PBE gives monoclinic SnSi₂O₆ (C2) (+0.5% uniaxial strain along [100]) a unit-cell parameter a of 9.410 angstrom, a cell length b of 4.960 angstrom, a c-axis length of 5.756 angstrom, a calculated density of 3.349 g/cm³, a nearest-neighbor distance averaged over all atoms of 1.669 angstrom and a smallest first-neighbour distance of silicon of 1.630 angstrom.
SevenNet-l3i5 (machine-learned potential) predicts that monoclinic ZnAl₆SnN₈ (Pm) (-4.5% uniaxial strain along [010]) has a total energy per atom referenced to zero strain of 19.69 meV per atom and a stress along the uniaxial loading direction (positive for tension) of -12.65 GPa.
vdW-DF predicts that rhombohedral TiCoRu₃Si₁₀ (R3m) has a DOS within ~0.4 eV of EF of 0.421 states/eV per atom.
In the lab, Hf (P63/mmc) shows a volume of 22.38 Å³/atom (diffraction). RPBE gives hcp Hf (P63/mmc) a cell volume per atom of 23.1 Å3/atom.
SevenNet-0 (machine-learned potential) predicts that rhombohedral ZrTiN₂ (R3̄m) (-1.2% biaxial strain in the (0001) plane) has a cell volume per atom of 10.9 Å3/atom.
BLYP gives rhombohedral Fe₄Pd (R3̄m) a net magnetization of 2.24 Bohr magnetons per atom.
LDA predicts that monoclinic TaWCN (Cm) (+4.5% uniaxial strain along [010]) has a N(EF) of 0.099 states/eV per atom.
PBEsol predicts that tetragonal Ba₂Zr₆BCl₁₇ (I4/m) (at 0.5 GPa) has a ΔV/V of -2.595 %.